First-principles data

We ran HSE06 on Y4AsP2Se (P2/m) (+1.5% biaxial strain in the (001) plane) and found that its calculated energy gap is 0.0 eV.
When MoSbF6 (R-3) is calculated with HSE06 (remark: doubtful: it relaxed to a cell whose proportions differ from the given one's by over 8%), the calculated energy gap is 3.6 eV.
When CsZnSbBr6 (P312) is calculated with r2SCAN, the calculated energy gap is 3.3 eV.
When Na3MnH6 (R-3) is calculated with B3PW91, the calculated energy gap is 2.9 eV.
We ran DD-r2SCANH on Li4Sr3Sn2N6 (C2/m) and found that its calculated energy gap is 3.1 eV.
When HfPtSi (F-43m) (at 5 GPa) is calculated with RS-DDH, the calculated energy gap is 1.6 eV.
When NbCo2Pt (Fm-3m) is calculated with HSE06, the calculated energy gap is 0.0 eV.
When Ba2SrW2O9 (R-3m) ([1-100]–[0001] shear strain: +2.25%) is calculated with PBEsol, the calculated energy gap is 2.7 eV.
When Y2RuPtZn (Imm2) is calculated with HSE06, the calculated energy gap is 0.0 eV.
When SrCu2S2 (I4/mmm) is calculated with PBEsol0, the calculated energy gap is 2.8 eV.
We ran HSE06 on WO3 (P4/nmm) (-3.6% biaxial strain in the (100) plane, other dimensions held) and found that its calculated energy gap is 1.8 eV. Experiment gives unstrained WO3 (P21/c) a band gap of 2.6 eV.
When VB (I4_1/amd) is calculated with LDA, the calculated energy gap is 0.0 eV. In the lab, VB (Cmcm) shows a band gap of 0 eV (metallic, no gap).
We ran RS-DDH on Ca2ScNbO6 (Fm-3m) and found that its calculated energy gap is 4.9 eV.
When LiAl3 (Cmmm) (keeping the ZnAl3 lattice) is calculated with SCAN+rVV10, the calculated energy gap is 0.0 eV.
When CaCoCu2 (R3m) is calculated with HSE06, the calculated energy gap is 0.0 eV.
When SO2 (Aea2) is calculated with HSE12s, the calculated energy gap is 4.4 eV.
We ran HSE06 on BaZnOS (P6_3mc) and found that its calculated energy gap is 3.6 eV. In the lab, BaZnOS (Cmcm) shows a band gap of 3.9 eV (powder, diffuse reflectance).
When MgCdZn4O6 (Pmm2) is calculated with DD-RSH-CAM, the calculated energy gap is 3.4 eV.
We ran HSE06 on Cu7Co (Fm-3m) (on the lattice of Rh7Co) and found that its calculated energy gap is 0.0 eV.
We ran DD-r2SCANH on LiZnAs (F-43m) (keeping the LiZnP lattice) and found that its calculated energy gap is 1.6 eV. Measurements on unstrained LiZnAs (F-43m) find a band gap of 1.51 eV (300 K, optical absorption edge).
When ZnY2 (P4/mmm) is calculated with HSEsol+SOC, the calculated energy gap is 0.0 eV.
We ran HSE06 on Nb2Si (I4/mcm) (keeping the Mo2Si lattice) and found that its calculated energy gap is 0.0 eV.
We ran HSE06 on BaPbSe2 (P63/mmc) and found that its calculated energy gap is 2.0 eV.
When Hf4AsGeN2 (P-6m2) is calculated with WC, the calculated energy gap is 0.0 eV.
When Ga4Al3NP6 (R3m) is calculated with r2SCAN+D3(BJ), the calculated energy gap is 0.8 eV.
When SrCaZnGa (F-43m) is calculated with HSEsol, the calculated energy gap is 0.0 eV.
When YSi2 (P6/mmm) (+1.6% uniaxial strain along [0001]) is calculated with MN12-SX, the calculated energy gap is 0.0 eV. Experimentally, unstrained YSi2 (phase not stated) has a band gap of 0 eV (metallic, no gap).
We ran HSE06 on GaB4As5 (Cm) and found that its calculated energy gap is 1.1 eV.
When Mg6SO3Se2 (P1) is calculated with DD-RSH-CAM, the calculated energy gap is 3.6 eV.
When Hf2TiTe6 (P-3m1) ((0001) in-plane biaxial strain of +1%) is calculated with optB88-vdW, the calculated energy gap is 0.0 eV.
We ran r2SCAN+SOC on Zr2In2N (R-3m) and found that its calculated energy gap is 0.0 eV.
We ran HSE06+D3(BJ) on Ti2SnSe6 (P-3m1) (keeping the Hf2SnSe6 lattice) and found that its calculated energy gap is 0.5 eV.